GGA-PBEsol gives Re<sub>3</sub>Si [Fm-3m] (lattice fixed to that of Ti<sub>3</sub>Si) (remark: doubtful) a Fermi velocity averaged over the Fermi surface of 3.526 10⁵ m/s.
optB86b-vdW gives MgZnLa<sub>2</sub>In<sub>2</sub> [Immm] an electronic density of states near the Fermi level (within about 0.2 eV) of 1.024 states/eV per atom.
r²SCAN gives V<sub>4</sub>WCr<sub>3</sub>N<sub>4</sub> [Amm2] a ρ of 8.331 g cm⁻³, an avg. NN distance r<sub>NN</sub> of 1.990 angstrom, a unit-cell parameter a of 2.873 angstrom, a b lattice parameter of 5.743 angstrom, a c-axis lattice parameter of 14.49 angstrom and an average V-site bond length (5 nearest neighbors) of 2.065 angstrom.
rVV10 predicts that C<sub>7</sub>H<sub>4</sub>Cl<sub>2</sub>O [P2<sub>1</sub>] (-1.5% (001) biaxial strain) (remark: doubtful) has a hole effective mass (harmonic mean over directions) of 2.283 m_e.
HSE predicts that CuZnS<sub>2</sub>O<sub>8</sub> [C2/m] (+2.25% (001) biaxial strain) has a unit-cell parameter a of 8.037 angstrom, a b lattice parameter of 5.361 angstrom, a c-axis lattice parameter of 6.534 angstrom, a ρ of 3.790 g cm⁻³, an avg. NN distance r<sub>NN</sub> of 1.552 angstrom and a shortest O–X distance (X in the first shell) of 1.457 angstrom.
GGA-PBEsol predicts that Pt<sub>5</sub>IrGe<sub>3</sub> [Amm2] has an electronic density of states near the Fermi level (within about 0.2 eV) of 0.448 states/eV per atom.
Measurements on MnPd3 (long-period Cu3Au-type superlattice, I4/mmm) find an ordered moment of 4.1 μB (powder, for Mn, neutron diffraction). r2SCAN+rVV10 gives MnPd<sub>3</sub> [P6<sub>3</sub>/mmc] an electronic density of states near the Fermi level (within about 0.2 eV) of 0.736 states/eV per atom and a largest atomic spin magnetic moment of 4.267 μ_B.
SevenNet-0 (machine-learned potential) predicts that CaCe3Se4 [Cmmm] has a cell volume per atom of 26.6 Å^3/atom.
AK13 gives C<sub>4</sub>H<sub>12</sub>I<sub>4</sub>N<sub>2</sub> [P-1] (under 4 GPa pressure) a calculated minimum vertical band gap of 2.079 eV.
GGA-PBEsol predicts that ZrAu4 [I4/m] has an electronic density of states near the Fermi level (within about 0.2 eV) of 0.386 states/eV per atom.
HSE predicts that Cu<sub>2</sub>In<sub>3</sub>Si<sub>2</sub> [C2/m] (remark: doubtful: it relaxed to a cell whose proportions differ from the given one's by over 8%) has an E<sub>form</sub> of 0.23 eV/atom.
When Bi4Se3 (R-3m) is measured, the volume is 30.08 Å³/atom (diffraction). SCAN+rVV10 gives laitakarite (Bi<sub>4</sub>Se<sub>3</sub>) [R-3m] a cell volume per atom of 30.2 Å^3/atom.